Simulation summary

## orthorhombic potassium metaniobate
PBE0@PBE results
calculated smallest valence-to-conduction band gap at the same k-point: 5.296 eV

## YScSi2O7 (space group C2), +2% biaxial strain in the (001) plane
CHGNet 0.3.0 (machine-learned potential) results
volume: 13 Å³ per atom

## Ga3NP2, freestanding sheet
PBEsol results
average nearest-neighbor distance: 1.974 angstrom
thickness t measured between outermost atomic centres: 0.000 angstrom
unit cell dimension a: 6.299 angstrom
average first-shell bond length around the Ga site: 1.841 angstrom

## marshite (cuprous iodide)
PBEsol+D3(BJ) results
remark: doubtful
G_Hill: 16.24 GPa
E_Hill: 45.37 GPa
C11: 85.71 GPa
C12: 67.43 GPa
C44: 23.85 GPa
isotropic Poisson ratio (VRH): 0.397
expt.: C11 = 45.1 GPa (sphalerite), C12 = 30.7 GPa (sphalerite), C44 = 18.2 GPa (sphalerite)

## InAlN2 (space group P3m1), +0.5% biaxial strain in the (0001) plane
PBE results
electron effective mass m*: 0.13 m₀

## Cd2Se3Zn (space group P3m1), +1.5% equibiaxial strain in (11-20)
HSE06@PBE results
calculated smallest valence-to-conduction band gap at the same k-point: 1.366 eV
expt.: unstrained Cd2Se3Zn (alloy, P63mc): band gap = 1.99 eV (295 K, photoluminescence)

## C4Nb2TaTi (space group P2/m)
MACE-MPA-0 (machine-learned potential) results
formation energy from the elements: -0.7 eV atom⁻¹

## In4Te2SeS, sheet, -0.75% uniaxial strain along a shortest lattice vector
LDA results
calculated smallest valence-to-conduction band gap at the same k-point: 0.822 eV

## Ga4GeS8 (space group C2/m)
r2SCAN results
remark: doubtful: it includes the strain energy of another functional's geometry
formation energy from the elements: -0.6 eV atom⁻¹

## ClI2RbSn (space group P4/mmm), pressure: 4 GPa
PBE results
volume: 37 Å³ per atom

## B7CrEu3 (space group Cmcm)
PBE+U results
unit cell dimension a: 3.473 angstrom
b-axis length: 16.71 angstrom
length of lattice vector c: 9.649 angstrom

## tetragonal spinel trimanganese tetroxide, +2% equibiaxial strain in (100)
SevenNet-0 (machine-learned potential) results
remark: not the ground state
strain energy: 5.383 meV/atom
mean in-plane stress σ∥ (positive = tensile): 3.576 GPa